Calculated properties

[TASK] CsKLi2Se2 [P4mm, No. 99]: harmonic average of the effective mass of holes over crystal directions = 1.141 m0
[SG4] Ca4PdZn [P4/mmm, No. 123]: heat of formation = -0.3 eV/atom
[TASK] silicon(IV) oxide (SiO2) [C222_1, No. 20], under uniaxial strain of +3% in the [001] direction: calculated electronic band gap = 8.6 eV [measured: unstrained SiO2 (phase not stated): band gap = 9.0 eV (300 K)]
[TM] Hf5Cd [P4/mmm, No. 123], under uniaxial strain of -1% in the [100] direction: DOS within ~0.2 eV of EF = 1.112 states/eV per atom, total energy per atom referenced to zero strain = 0.750 meV per atom, longitudinal stress in uniaxial tension (+) or compression (−) = -1.162 GPa
[GGA-PBEsol] Ca4N2HI [R-3m]: minimum optical phonon frequency ω_min at the Γ point (imaginary modes negative) = 64.93 1/cm, mean high-frequency relative permittivity = 5.723, long-wavelength refractive index n∞ averaged over polarisation directions = 2.392, birefringence n∥ − n⊥ relative to the optic axis = -0.011
[r2SCAN+rVV10] As2STeSe [P2/m, No. 10], same cell size and shape as Sb2STeSe: minimum optical phonon frequency ω_min at the Γ point (imaginary modes negative) = -162.7 1/cm
[r²SCAN] Mg2ScTaO6 [R3, No. 146], (0001) in-plane biaxial strain of +0.75%: total energy per atom referenced to zero strain = 1.398 meV per atom, average in-plane stress (tensile positive) = 2.700 GPa
[r2SCAN+SOC] HfTiIr2 [Imma, No. 74]: heat of formation = -1.0 eV/atom
[PBEsol+SOC] LiMoCl6 [R-3, No. 148]: magnetization M = 0.1 μB/atom
[r²SCAN] CdHgO2 [P6_3/mmc, No. 194]: density ρ = 8.721 g/cm³, unit-cell parameter a = 3.490 angstrom, cell length c = 12.46 angstrom, mean distance d_avg of the 6 nearest atoms from the Cd site = 2.315 angstrom
[r²SCAN] GeBiF5 [C2/c, No. 15]: harmonic average of the effective mass of holes over crystal directions = 1.040 m0
[r²SCAN] SrAg2Ga [R-3m, No. 166]: bulk modulus = 47 GPa
[HSE03] CdInPd3Si [R3m]: calculated electronic band gap = 0.0 eV
[r2SCAN+D3(BJ)] I8BrCl3 [P1, No. 1], (100) in-plane biaxial strain of -0.75%: maximum distance from I to its first-shell neighbors = 3.607 angstrom, out-of-plane strain normal to (100) = 0.564 %
[r2SCAN+rVV10] Ga2SeS [P1, No. 1] (remark: doubtful: it includes the strain energy of another functional's geometry): mixing energy relative to GaS and GaSe in the R-3m structure = 3.990 meV per atom
[r²SCAN] Ta4CuAu2 [Cmmm], on the lattice of Ta4CuNi2: mean nearest-neighbour distance = 2.503 angstrom, mean distance d_avg of the 12 nearest atoms from the Au site = 2.698 angstrom
[r²SCAN] Al3B2P4Sb [R3m]: heat of formation = -0.2 eV/atom
[r²SCAN] LiCuH [P4/mmm, No. 123], same cell size and shape as LiPdH: DOS within ~0.2 eV of EF = 0.228 states/eV per atom, mean magnitude of the group velocity on the Fermi surface = 8.709 10⁵ m/s, Drude ħω_p (rms average over x, y and z) = 6.881 eV, free-carrier plasma energy in the ab plane = 7.214 eV, Drude plasma energy ħω_p along the c axis = 6.161 eV, ρ0λ averaged over transport directions = 9.527 10⁻¹⁶ Ω m²
[GGA-PBEsol] Ba3STe2 [P-3m1]: volume per atom = 38 Å³ per atom
[optPBE-vdW] CrCuTe4 [P2/m, No. 10]: DOS within ~0.2 eV of EF = 0.400 states/eV per atom, spin polarization P close to the Fermi level = -27.65 %, maximum spin magnetic moment on a single atom = 2.790 μ_B
[r2SCAN+D3(BJ)] aluminium monotelluride (AlTe) [R3m, No. 160], pressure: 8 GPa: unit-cell parameter a = 3.893 angstrom, cell length c = 23.84 angstrom, density ρ = 4.920 g/cm³, mean nearest-neighbour distance = 2.529 angstrom, shortest Al–neighbor distance in the first coordination shell = 2.468 angstrom, maximum distance from Al to its first-shell neighbors = 2.592 angstrom
[PET-OMat-S (machine-learned potential)] beta-cristobalite-type germanium(IV) oxide [I-42d, No. 122]: directionally averaged lattice thermal conductivity κL at 300 K = 16.57 W/mK, 300 K lattice thermal conductivity (LTC) transverse to the c axis = 18.15 W/mK, lattice thermal conductivity κL along c at 300 K = 13.39 W/mK, Tr(κL)/3 at 300 K with zero isotopic mass variance = 16.96 W/mK [measured: GeO2 (P42/mnm): thermal conductivity = 52.9 W/(m K) (film, 1100 nm, along c, 300 K, time-domain thermoreflectance)]
[HSE] La2PtZnN [P4/mmm, No. 123]: calculated electronic band gap = 0.0 eV
[r²SCAN] Be2ZnHgS4 [P-42m], -1% biaxial strain in the (001) plane: static εr = 10
[GGA-PBEsol] Zr2Sn [I4/mmm, No. 139]: minimum optical phonon frequency ω_min at the Γ point (imaginary modes negative) = 158.8 1/cm
[r²SCAN] RhScAl2S6 [R-3, No. 148]: mean high-frequency relative permittivity = 9.814, long-wavelength refractive index n∞ averaged over polarisation directions = 3.133
[GGA-PBEsol] SrCaMgPAs [Cmc2_1, No. 36], pressure: 1 GPa: volume per atom = 25 Å³ per atom
[GGA-PBEsol] CaLaSe2 [P4/mmm, No. 123]: DOS within ~0.2 eV of EF = 0.327 states/eV per atom, mean magnitude of the group velocity on the Fermi surface = 7.195 10⁵ m/s, arithmetic mean of the Voigt and Reuss shear moduli = 36.62 GPa, Young's modulus (Voigt–Reuss–Hill average) = 92.57 GPa, C11 = 113.1 GPa, C12 = 67.49 GPa
[PET-OMAD-S (machine-learned potential)] stannite copper zinc tin selenide: volume per atom = 23 Å³ per atom [measured: volume = 22.93 Å³/atom (diffraction)]
[GGA-PBEsol] Hf3In2Al [P4/mmm, No. 123]: minimum optical phonon frequency ω_min at the Γ point (imaginary modes negative) = 63.77 1/cm, phonon-induced electrical resistivity parallel to the basal plane at 300 K = 13.27 μΩ-cm, phonon-limited resistivity along the c axis at 300 K = 48.37 μΩ-cm, electron-phonon coupling parameter = 0.351, electron mean free path at 300 K = 7.004 nm
[GGA-PBEsol] SrAg2PtGe [I4mm, No. 107]: heat of formation = -0.4 eV/atom
[GGA-PBEsol] Co3Si2 [R-3m, No. 166] (remark: without LO-TO splitting): top zone-centre optical mode = 495 1/cm